{"compound": "In₄Se₃S", "system": "2D sheet, strained +0.8% along both in-plane axes", "method": "PW91", "remark": "doubtful", "electron affinity [eV]": 4.58}
{"compound": "Ni3HgC", "space_group": "Pm-3m", "method": "MACE-MPA-0 (machine-learned potential)", "lowest optical phonon at the zone centre (negative if imaginary) [cm⁻¹]": 108.5}
{"compound": "Sr₂ZrTiO₆", "space_group": "Pmm2, no. 25", "system": "under an applied pressure of 4 GPa", "method": "PET-OMat-S (machine-learned potential)", "volume [Å³ per atom]": 13.2}
{"compound": "Pb₂ScVO₆", "space_group": "P4/mmm, no. 123", "method": "PET-OMat-S (machine-learned potential)", "elastic constant C44 [GPa]": 25.58}
{"compound": "ReSSe", "space_group": "P-6m2", "method": "PBE+D3(BJ)", "remark": "without LO-TO splitting", "top optical phonon [cm⁻¹]": 343}
{"compound": "GeMoO₃", "system": "2D sheet", "method": "DFT (PBEsol)", "density of states within about 0.2 eV of the Fermi level [states/eV per atom]": 0.605}
{"compound": "InGaS₂", "system": "2D sheet, in the InGaSe₂ lattice", "method": "MS2", "calculated smallest direct gap [eV]": 1.695}
{"compound": "Ta₃Nb₃C₂P₄", "space_group": "P-3m1, no. 164", "method": "rev-vdW-DF2", "density of states within about 0.4 eV of the Fermi level [states/eV per atom]": 0.652}
{"compound": "BiRuFe₂O₆", "space_group": "R3, no. 146", "method": "HSE03", "net moment [μB per atom]": 0.10}
{"compound": "ScVPSb", "space_group": "P63mc", "method": "DFT (PBE)", "remark": "doubtful", "density of states within about 0.2 eV of the Fermi level [states/eV per atom]": 0.336}
{"compound": "WSSe", "system": "sheet", "method": "SCAN", "work function [eV]": 5.41}
{"compound": "MgSiSb2", "space_group": "I-42d", "method": "HSE06@PBE", "calculated band gap [eV]": 1.43}
{"compound": "lithium iron arsenide", "space_group": "P4/nmm, no. 129", "system": "uniaxially strained by +1.5% along [001]", "experiment": "unstrained LiFeAs (P4/nmm): volume 14.94 Å³/atom (100 K, diffraction)", "method": "PET-OMat-S (machine-learned potential)", "volume [Å³ per atom]": 14.6}
{"compound": "zirconium silicate", "space_group": "Cmmm, no. 65", "experiment": "ZrSiO4 (metamict zircon): transverse speed of sound 4.086 km/s (298 K, metamict, Hill average of single-crystal constants, ultrasonic pulse); ZrSiO4 (zircon, I41/amd): shear modulus 98.5 GPa (293 K, resonant ultrasound spectroscopy), Young's modulus 206 GPa, Poisson's ratio 0.25 (298 K); ZrSiO4 (zircon, metamict): longitudinal speed of sound 8.308 km/s (single crystal, 298 K, metamict (radiation-damaged), Hill average from single-crystal elastic constants, ultrasonic pulse), Debye temperature 607.5 K (single crystal, 298 K, from elastic constants, metamict (radiation-damaged), another sample, Hill average, ultrasonic pulse)", "method": "MACE-MPA-0 (machine-learned potential)", "shear modulus (Hill average) [GPa]": 116.7, "Young's modulus (Hill average) [GPa]": 298.8, "Poisson's ratio (Hill average)": 0.280, "longitudinal speed of sound in a polycrystal [km/s]": 8.917, "transverse speed of sound in a polycrystal [km/s]": 4.926, "elastic Debye temperature [K]": 745.0}
{"compound": "ZrVN₂", "space_group": "R-3m, no. 166", "method": "DFT-LDA", "volume [Å³ per atom]": 9.9}
{"compound": "FeNiB2", "space_group": "Pmc21", "system": "+2.25% biaxial strain in the (001) plane, other dimensions held", "method": "DFT (PBEsol)", "energy relative to the unstrained cell [meV/atom]": 16.96, "mean in-plane stress, positive in tension [GPa]": 15.11}
{"compound": "molybdenum mononitride", "space_group": "P6₃/mmc, no. 194", "system": "biaxial ε∥ = -1.5%, (0001) plane", "method": "DFT (PBE)", "density of states within about 0.2 eV of the Fermi level [states/eV per atom]": 0.393, "energy relative to the unstrained cell [meV/atom]": 10.38, "mean in-plane stress, positive in tension [GPa]": -11.03}
{"compound": "zirconium titanate", "space_group": "Pmn2₁, no. 31", "system": "biaxial ε∥ = +2%, (001) plane", "method": "DFT (PBE)", "volume [Å³ per atom]": 19.4}
{"compound": "Be₂ZnF₆", "space_group": "C222, no. 21", "system": "biaxial ε∥ = +1.6%, (001) plane", "method": "r2SCAN meta-GGA", "lattice constant a [Å]": 5.080, "lattice constant b [Å]": 9.510, "lattice constant c [Å]": 5.575, "density [g/cm³]": 2.434, "mean distance to the nearest neighbour [Å]": 1.586, "shortest distance from Be to its first shell of neighbours [Å]": 1.544}
{"compound": "ZrMoSiGe", "space_group": "Pmmm, no. 47", "method": "DFT (PBE)", "density of states within about 0.2 eV of the Fermi level [states/eV per atom]": 0.570, "mean Fermi velocity [10⁵ m/s]": 5.344}
{"compound": "GePbCSn", "space_group": "Pmm2, no. 25", "method": "r2SCAN meta-GGA", "remark": "doubtful: it relaxed to a cell whose proportions differ from the given one's by over 8%", "energy of formation [eV per atom]": 0.78}
{"compound": "Ge₂SnSe₂Te", "space_group": "Imm2, no. 44", "system": "strained +4.5% in shear between [001] and [100]", "method": "rev-vdW-DF2", "calculated band gap [eV]": 0.37}
{"compound": "bismuth oxide", "space_group": "P-3m1, no. 164", "method": "revTPSS", "hole mass (harmonic mean over directions) [m_e]": 1.002}
{"compound": "CsCNO", "space_group": "Pnma, no. 62", "method": "PBE+D3(BJ)", "mean electron mass [electron masses]": 0.58}